Calculated properties

We ran MACE-MPA-0 (machine-learned potential) on HgMgSeTe in #160 (under uniaxial strain of -1.5% in the [1-100] direction) (remark: without LO-TO splitting) and found that its top optical phonon is 225 cm-1.

We ran HSE06 hybrid DFT on TiV2NbO8 in C2/m and found that its largest spin moment on one atom is 1.208 μB.

We ran r²SCAN+rVV10 on WMoSe4 (tungsten molybdenum selenide) in #187 ((0001) in-plane biaxial strain of +2.4%) and found that its energy relative to the unstrained cell is 16.90 meV/atom and its mean in-plane stress, positive in tension is 5.231 GPa.

When cinnabar CdTe (lattice parameters set to HgTe values) is calculated with BLYP+D3(BJ) (remark: doubtful), the hole mass (harmonic mean over directions) is 3.094 m_e. In experiments on unstrained CdTe (zincblende, F-43m), the hole mass is 0.66 m_e (77 K).

We ran PET-OMAD-S (machine-learned potential) on Pt3Hg in Pm-3m (+1.6% biaxial strain in the (111) plane, other dimensions held) and found that its lowest optical phonon at the zone centre (negative if imaginary) is 92.10 cm⁻¹.

When RbRe2O6 (rubidium rhenium oxide) in #227 is calculated with RPBE, the density of states within about 0.4 eV of the Fermi level is 0.548 states/eV per atom, the spin polarisation near the Fermi level is 5.74 % and the largest spin moment on one atom is 0.743 μB.

We ran rev-vdW-DF2 on SnC3 (tin carbide) in #115 and found that its volume is 10.5 Å³/atom.

We ran r2SCAN meta-GGA on a 2D slab of Mg2IBr3 and found that its mean distance to the nearest neighbour is 2.660 Å, its height between the outermost atoms is 3.772 Å, its lattice constant a is 3.979 Å, its lattice constant b is 6.726 Å and its mean distance from the I site to its 4 nearest neighbours is 3.002 Å.

We ran DFT (PBEsol) on Ru2CoNi intermetallic in #10 and found that its density of states within about 0.2 eV of the Fermi level is 1.238 states/eV per atom, its mean Fermi velocity is 3.602 10⁵ m/s, its spin polarisation near the Fermi level is -11.20 % and its largest spin moment on one atom is 1.093 μB.

We ran PBE+D3(BJ) on SnCdPSb in #160 and found that its shear modulus (Hill average) is 17.80 GPa, its Young's modulus (Hill average) is 47.12 GPa, its elastic constant C11 is 83.99 GPa, its elastic constant C12 is 38.06 GPa, its elastic constant C13 is 20.40 GPa and its elastic constant C33 is 77.72 GPa.

When zincblende ZnS (under 3 GPa) is calculated with DFT (PBEsol), the volume is 18.6 Å³/atom. In experiments on ZnS (F-43m) at ambient pressure, the volume is 19.78 Å³/atom (diffraction).

When TaInSe2 in P-6m2 (+1.5% shear strain between [0001] and [1-100]) is calculated with DFT (PBE), the density of states within about 0.2 eV of the Fermi level is 0.455 states/eV per atom, the mean Fermi velocity is 4.482 10⁵ m/s, the energy relative to the unstrained cell is 0.077 meV/atom and the shear stress is 0.061 GPa.

We ran rVV10 on CaSe2 (calcium selenide) in #139 ([001] axis strained by +3%, remaining dimensions unchanged) (remark: doubtful: the gap is so narrow that the bands may be crossed or inverted) and found that its calculated smallest direct gap is 0.336 eV.

When rocksalt PbTe in #225 is calculated with GW (G₀W₀@PBE), the calculated band gap is 1.16 eV. In experiments on it, the band gap is 0.32 eV (298 K).

When Al4TeSeS2 in #156 (under 6 GPa) is calculated with LAK, the hole mass (harmonic mean over directions) is 0.297 m_e.

We ran DFT (PBE) on a 2D slab of BSb and found that its electron affinity is 4.18 eV.

We ran PBE+U on Ca2VNi3O8 (calcium vanadium nickel oxide) in #13 and found that its energy of formation is -2.09 eV/atom.

We ran DFT (PBE) on SrSc2TiO6 (strontium scandium titanium oxide) in #155 and found that its energy of formation is -3.09 eV/atom.

We ran DFT (PBEsol) on GaInPAs in #160 and found that its volume is 24.0 Å³/atom.

We ran DFT (PBE) on LaPt2B in P6222 (+4.5% biaxial strain in the (0001) plane) and found that its lattice constant a is 5.814 Å, its lattice constant c is 7.514 Å, its density is 12.23 g/cm³, its mean distance to the nearest neighbour is 2.387 Å, its shortest distance from La to its first shell of neighbours is 3.063 Å and its longest distance from La to its first shell of neighbours is 3.514 Å. In experiments on unstrained LaPt2B (P6222), a = 5.522, c = 7.898 Å (diffraction).

When Mn2Cu3Ga intermetallic in #194 is calculated with DFT (PBE), the net moment is 0.00 μB/atom.

When MgCdTe2 (magnesium cadmium telluride) in #122 ([001] axis strained by +3%, remaining dimensions unchanged) is calculated with DFT (PBEsol), the energy relative to the unstrained cell is 4.579 meV/atom and the uniaxial stress, positive in tension is 1.435 GPa.

We ran r2SCAN meta-GGA on Li2TaNbO6 (lithium tantalum niobium oxide) in #148 and found that its hole mass (harmonic mean over directions) is 1.849 m_e.

When Mo4S4Se3Te in #156 is calculated with GFN1-xTB (tight binding) (remark: doubtful: it relaxed to a cell whose proportions differ from the given one's by over 8%), the bulk modulus is 52 GPa.

When GeSi3O8 in C2/m (+1% biaxial strain in the (100) plane) is calculated with DFT (PBEsol), the mean electron mass is 0.42 m_e.

We ran SevenNet-0 (machine-learned potential) on FeCoB2 (iron cobalt boride) in #38 and found that its volume is 7.9 Å³/atom.

We ran rev-vdW-DF2 on NbTiS4 (niobium titanium sulfide) in #187 and found that its energy of formation is -1.27 eV/atom.

When rhombohedral Sb in R-3m (at 6 GPa) is calculated with LAK (remark: doubtful: the k-mesh, or the interpolation on it, may be too coarse), the resistivity times mean free path, ρλ (along c) is 59.43 10⁻¹⁶ Ω m².

When ScGe2GaTe5 in #156 is calculated with rev-vdW-DF2, the volume is 28.0 Å³/atom.

When perovskite ZnKF3 (under uniaxial strain of -0.75% in the [001] direction) is calculated with r2SCAN meta-GGA, the mean electron mass is 0.46 m_e.

We ran rSCAN on BaZrS3 (barium zirconium sulfide) in #194 (remark: doubtful: the gap is so narrow that the bands may be inverted) and found that its hole mass (harmonic mean over directions) is 0.890 m_e.

We ran DFT (PBE) on B20 CoSi in P213 (+0.8% biaxial strain in the (111) plane) and found that its volume is 11.0 Å³/atom.